| formula | symmetry | case | theory | remark | calculated band gap Eg [eV] | observed |
|---|---|---|---|---|---|---|
| In3AlP2Sb2 | Pmm2, no. 25 | on the lattice of In3AlP2As2 | HSE12s | - | 1.1 | - |
| In2Ga2S3Se | Cm | - | HISS | - | 2.2 | - |
| Rb2Zn2OSe2 | C2/m, no. 12 | +1% uniaxial strain along [100] | DD-r2SCANH | - | 3.9 | - |
| CoRh7 | Fm-3m | - | HISS | not the ground state | 0.0 | - |
| CoAuCu | P3m1, no. 156 | +2% biaxial strain in the (11-20) plane | HISS | - | 0.0 | - |
| BaSb | P-6m2, no. 187 | - | HSE | - | 0.6 | - |
| palladium(II) sulfide (PdS) | P4_2/mmc, no. 131 | - | DFT-LDA | - | 0.0 | PdS (P42/m): band gap = 1.6 eV (approximate, n-type) |
| Pt | Fm-3m | +2.25% biaxial strain in the (111) plane, other dimensions held | HSE | - | 0.0 | unstrained Pt (Fm-3m): band gap = 0 eV (a metal, no gap) |
| Sr2Cu2MgO2Se2 | I4/mmm, no. 139 | - | HSE | - | 2.4 | - |
| GaAlNP | R3m, no. 160 | -0.5% biaxial strain in the (0001) plane | r²SCAN | - | 0.0 | - |
| SnGeSi4 | I-4m2, no. 119 | -1.5% biaxial strain in the (001) plane | r²SCAN | - | 0.4 | - |
| MoW2N3 | R32, no. 155 | - | r2SCAN-L | - | 0.0 | - |